Calculated properties

## gallium monophosphide (GaP) [C2/m]
HSE06@PBE results
computed band gap: 1.39 eV
experimental value: GaP (phase not stated): band gap 2.26 eV (near room temperature)

## AlAs2Ga2Sb [Cm], (010) surface plane, thickness t = 8.4 Å
DFT (LDA) results
computed band gap: 0.96 eV

## ordered Sn0.5Si0.5O2 [I4_1/amd], (110) surface plane, thickness t = 4.6 Å
HSE06@PBE results
computed band gap: 3.23 eV

## cubic potassium tetrahydridoborate [F-43m], (110) surface plane, thickness t = 11.9 Å
HSE06+D3(BJ) results
computed band gap: 6.38 eV

## Ge2SSe [Pmc21]
DFT-r2SCAN results
computed band gap: 1.35 eV
experimental value: Ge2SSe (alloy, Pnma): band gap 1.38 eV (polarised absorption and photoreflectance)

## NaCl-type strontium monoxide
DFT-HSE06 results
computed band gap: 4.79 eV
experimental value: band gap 5.7 eV

## Al3PSb2 [Cmc2_1]
SCAN results
computed band gap: 1.54 eV

## ordered Mg0.5Zn0.5Se [P3m1], (11-20) surface plane, thickness t = 8.3 Å
HSE06@PBE results
computed band gap: 3.26 eV

## antifluorite Li2Se [Fm-3m], (110) surface, 4.3 Å film
RPBE results
computed band gap: 3.77 eV

## ordered Ge0.5Si0.5O2 [I4_1md], (110) surface plane, thickness t = 6.5 Å
DFT-PBE results
computed band gap: 3.01 eV

## delafossite copper indium oxide [R-3m]
r2SCANh results
computed band gap: 1.43 eV

## MoTaW [Fmm2], (110) surface plane, thickness t = 5.3 Å
DFT-PBE results
computed band gap: 0.00 eV

## wurtzite ZnTe [P63mc], (11-20) surface, 8.7 Å film
HSEsol results
computed band gap: 2.79 eV
experimental value: ZnTe (P63mc): optical gap 3.13 eV (nanostructure, 1.5 nm, (11-20) face, UV-Vis absorption)

## β-cristobalite silicon(IV) oxide [I-42d], (110) surface plane, thickness t = 7.1 Å
PBE0@PBE results
computed band gap: 6.22 eV
experimental value: bulk SiO2 (amorphous, fused silica): band gap 9.0 eV (298 K)

## moly disilicide (MoSi2), film with its surfaces parallel to the (001) planes, slab thickness of about 8 Å
DFT-PBE results
computed band gap: 0.00 eV

## bismuth antimonide (BiSb) [R3m], (11-20) surface plane, thickness t = 4.4 Å
DFT (LDA) results
computed band gap: 0.00 eV